Simulation summary

r2SCAN meta-GGA predicts that MgCu2HfTe4 [I-42m] has a mass per unit volume of 5.846 g/cm^3, an average nearest-neighbor distance ⟨dNN⟩ of 2.649 angstrom, a length of lattice vector a of 6.228 angstrom, a c lattice constant of 12.30 angstrom and an average Hf-site bond length (4 nearest neighbors) of 2.738 angstrom.
r2SCAN meta-GGA predicts that Cs4CdZnGe2 [C2/m] (-3% biaxial strain in the (001) plane) has a theoretical bandgap of 0.68 eV.
PET-OMat-S (machine-learned potential) predicts that RbIrS2 [P6_3/mmc] has a volume per atom of 21.5 Å^3/atom.
TASK predicts that CSe2 [Pnma] has a mh* (harmonic average over directions) of 1.875 m0.
vdW-DF3-opt2 predicts that LiCuSe [P63/mmc] (remark: without LO-TO splitting) has a highest phonon wavenumber at q = 0 (without LO–TO splitting) of 336 cm-1.
rev-vdW-DF2 gives TaWMo2Se8 [P-6m2] ((0001) in-plane biaxial strain of +3%) a volume per atom of 21.9 Å^3/atom.
r2SCAN meta-GGA predicts that SnGe4SiN8 [Pm] (sheared by +3.6% between the [100] and [010] axes) has an electron band mass of 0.27 m0.
EAM (force field) predicts that NiTaMo4 [Cmmm] (remark: without LO-TO splitting) has a highest phonon wavenumber at q = 0 (without LO–TO splitting) of 270 cm-1.
r2SCAN meta-GGA gives Sn7S5Se2 [C2/m] (in the unit cell of Pb7S5Se2) an average nearest-neighbor distance ⟨dNN⟩ of 2.838 angstrom and an average Sn-site bond length (6 nearest neighbors) of 3.021 angstrom.
DFT (PBEsol) gives SiSe2 [P6_322] a volume per atom of 33.4 Å^3/atom. As measured, SiSe2 (Ibam) has a volume of 28.28 Å³/atom (diffraction).
DFT (PBEsol) predicts that Sr2GePtO6 [Fm-3m] has a formation enthalpy of -1.86 eV/atom.
PET-OMat-S (machine-learned potential) predicts that HfVO4 [C2/m] ((001) in-plane biaxial strain of +0.8%) has an E_strain of 1.513 meV per atom and an average in-plane stress (tensile positive) of 2.242 GPa.
DFT (PBEsol) gives Mg5Sn2 [C2/m] (in the unit cell of In5Sn2) (remark: doubtful) a N(E) within ~0.2 eV of EF of 0.421 states/eV per atom.
PBEsol+DMFT gives TiCo4Ir [F-43m] a largest long-lived d-shell local moment in the paramagnetic state of 0.650 μ_B, a largest equal-time local magnetic moment of any d shell of 1.604 μ_B and a quasi-particle mass in units of the bare band mass of 1.869.
DFT-LDA predicts that Nb3SnS5Se3 [P3m1] (remark: doubtful: it includes the strain energy of another functional's geometry) has a formation enthalpy of -0.86 eV/atom.
r2SCAN meta-GGA predicts that TaMoCo5Pt [C2] has a N(E) within ~0.4 eV of EF of 0.628 states/eV per atom, a DOS spin polarization near EF of -11.47 % and a max. atomic spin moment ms of 1.175 μ_B.
DFT (PBEsol) gives Cr3Hf2Ta3C8 [P2/m] a length of lattice vector a of 5.363 angstrom, a length of lattice vector b of 3.121 angstrom, a c lattice constant of 10.01 angstrom, a mass per unit volume of 11.59 g/cm^3, an average nearest-neighbor distance ⟨dNN⟩ of 2.137 angstrom and a conventional unit-cell parameter β of 100.2 degrees.
PET-OMAD-S (machine-learned potential) predicts that In5Al2N3As4 [R3m] has a formation enthalpy of -0.03 eV/atom.
r2SCAN meta-GGA gives La2Cu2O5 [Pbam] ((100) in-plane biaxial strain of +1.6%) a N(E) within ~0.4 eV of EF of 0.237 states/eV per atom, an E_strain of 3.739 meV per atom and an average in-plane stress (tensile positive) of 3.032 GPa.
HSE06 hybrid DFT predicts that ferberite (FeWO4) [P2/c] ((001) in-plane biaxial strain of +1.5%) has a magnetic moment of 0.67 Bohr magnetons per atom.
r2SCAN meta-GGA gives Co2TaSi2 [I4/mmm] a formation enthalpy of -0.44 eV/atom.
HSE06 hybrid DFT gives In3GaAl2As6 [Cm] a minimum first-shell distance around Ga of 2.449 angstrom and a distance from Ga to its farthest first-shell neighbor of 2.496 angstrom.
HLE17 gives CaNiSn [P4/nmm] (+1% uniaxial strain parallel to [001]) a N(E) within ~0.2 eV of EF of 0.731 states/eV per atom.
BEEF-vdW gives MgGa2Te4 [I422] (P = 6 GPa) a reflectance (589 nm) of 47.00 %, a refractive index n (λ = 589 nm) of 4.575, an Im(ñ) at 589 nm of 1.857, a refractive index n (λ = 193 nm) of 1.189 and an Im(ñ) at 193 nm of 2.302.
DFT (PBEsol) gives Ge4SnS3Se2 [I4/mmm] (at 1 GPa) a volume per atom of 20.8 Å^3/atom.
DFT-LDA gives Co4Ga3Pb [R-3m] a theoretical bandgap of 0.00 eV.
DFT (PBEsol) predicts that MgWO4 [I4_1/a] (remark: doubtful) has a mh* (harmonic average over directions) of 1.801 m0.
GAM predicts that TaMo3S2Se4Te2 [P3m1] (remark: doubtful: it includes the strain energy of another functional's geometry) has a formation enthalpy of -0.21 eV/atom.
DFT (PBEsol) gives CrMo7 [P4/mmm] a theoretical bandgap of 0.00 eV.
HSE06 hybrid DFT gives Mn5Ni [P-62m] a volume per atom of 10.1 Å^3/atom.
WC gives HfPo [P6_3/mmc] a min. optical phonon freq. at Γ (imag. as negative) of 71.37 cm-1.
DFT (PBEsol) predicts that Rb2CaMgSb2 [P-4m2] (-0.5% uniaxial strain parallel to [001]) (remark: doubtful) has a mh* (harmonic average over directions) of 0.818 m0.